Calculated properties

Calculations on PdCoB2 (Pmc2_1, No. 26) (superlattice with a 1 + 1 repeat) with PBEsol yield an average volume per atom of 9 A^3/atom. With HSE06, we obtain for Cu3BaSi (P4/nmm, No. 129) an average volume per atom of 20 A^3/atom. With PBEsol, we obtain for Li2RbTlTeSe (Pm, No. 6) (superlattice with a 4 + 4 repeat) an average volume per atom of 27 A^3/atom. With PBEsol, we obtain for CdZnAu2Mg4Ba2 (P4mm, No. 99) (superlattice with a 2 + 2 repeat) an average volume per atom of 26 A^3/atom. Calculations on GePbC (I4_1md, No. 109) with HSE06 (remark: doubtful: the cell's symmetry or starting geometry may have kept it from a lower structure) yield an average volume per atom of 20 A^3/atom. With MACE-MPA-0 (machine-learned potential), we obtain for AuNi3 (C2/m, No. 12) an average volume per atom of 13 A^3/atom. Calculations on ZnPt2Ni (P4/mmm, No. 123) with PET-OMat-S (machine-learned potential) yield an average volume per atom of 14 A^3/atom. Calculations on Rh2MoTa (P4/mmm, No. 123) (superlattice with a 4 + 4 repeat) with r2SCAN yield an average volume per atom of 15 A^3/atom. With PBEsol, we obtain for Co2ZrSi2 (I4/mmm) an average volume per atom of 13 A^3/atom. Calculations on Ta4VWMn2 (P4/mmm) (1 + 1 superlattice) with SevenNet-0 (machine-learned potential) yield an average volume per atom of 15 A^3/atom. With PET-OMAD-S (machine-learned potential), we obtain for AuAgTi6 (F4_132, No. 210) (superlattice with a 2 + 2 repeat) an average volume per atom of 16 A^3/atom. With PBEsol, we obtain for Pt2YGe (P6_3/mmc, No. 194) an average volume per atom of 18 A^3/atom. With SevenNet-0 (machine-learned potential), we obtain for PbCaLi4P2H2 (Amm2, No. 38) (superlattice with a 1 + 1 repeat) an average volume per atom of 16 A^3/atom. Calculations on Y4AgAuMg2 (P4/mmm) (1 + 1 superlattice) with PET-OMat-S (machine-learned potential) yield an average volume per atom of 25 A^3/atom. In experiments on BaSi2 (P6/mmm), the volume is 26.87 Å³/atom (diffraction). Calculations on BaSi2 (P6/mmm) with vdW-DF yield an average volume per atom of 27 A^3/atom. Calculations on ordered Hf0.5Ti0.5Ir (Pmmm, No. 47) (superlattice with a 3 + 3 repeat) with r2SCAN yield an average volume per atom of 16 A^3/atom. With N12, we obtain for Mo2RhCo (I4/mmm) an average volume per atom of 14 A^3/atom. With PET-OMAD-S (machine-learned potential), we obtain for Al2MgSe4 (P-42m, No. 111) an average volume per atom of 25 A^3/atom. With WC, we obtain for MgSrPF (P4/nmm, No. 129) an average volume per atom of 19 A^3/atom. Calculations on Cu2CeLaSi2 (P-6m2, No. 187) (superlattice with a 2 + 2 repeat) with PBEsol yield an average volume per atom of 20 A^3/atom. With PBEsol, we obtain for NbNaKCl2Br4 (C2/m, No. 12) (superlattice with a 2 + 2 repeat) an average volume per atom of 28 A^3/atom. Calculations on In2PdNiPt2Y2 (P3m1, No. 156) (superlattice with a 1 + 1 repeat) with MACE-MPA-0 (machine-learned potential) yield an average volume per atom of 20 A^3/atom. Calculations on VDy2AsO8 (I-4m2, No. 119) (superlattice with a 1 + 1 repeat) with PBEsol+U yield an average volume per atom of 13 A^3/atom. Calculations on SnGa2Al2Ca2Ge (Cmmm, No. 65) (superlattice with a 1 + 1 repeat) with r2SCAN yield an average volume per atom of 21 A^3/atom.